Crystal, Space group, Case, Theory, V/N [Å3/atom], experiment
otavite (CdCO₃), -, -, MACE-MPA-0 (machine-learned potential), 12.0, volume 11.39 Å³/atom (diffraction)
alpha-Pt₂Si, -, at a pressure of 2.5 GPa, optB88-vdW, 15.7, Pt2Si (I4/mmm) at ambient pressure: volume 15.49 Å³/atom (diffraction)
Hf₂NbCN₂, P3m1, -, r²SCAN, 11.6, -
MgCdZnTe₃, P3m1, -, PET-OMAD-S (machine-learned potential), 31.8, -
half-Heusler YNiSb, -, -, GGA-PBEsol, 20.6, volume 20.96 Å³/atom (diffraction)
Ti2CN, R-3m, -, GGA-PBEsol, 9.6, -
HfMoN₂, P6̄m2, -, GGA-PBE, 10.9, -
Ni₂B, I4/mcm, -, MACE-MPA-0 (machine-learned potential), 8.8, volume 8.82 Å³/atom (diffraction)
hexagonal close-packed Re, -, at a pressure of 7.5 GPa, rev-vdW-DF2, 14.5, Re (P63/mmc) at ambient pressure: volume 14.71 Å³/atom (diffraction)
cubic perovskite CsCdF₃, -, -, r²SCAN, 17.9, -
PbFCl-type SrFCl, -, -, PET-OMAD-S (machine-learned potential), 19.2, volume 19.74 Å³/atom (diffraction)
CdAs₂, I4₁22, -1.6% (001) biaxial strain, PET-OMat-S (machine-learned potential), 26.1, -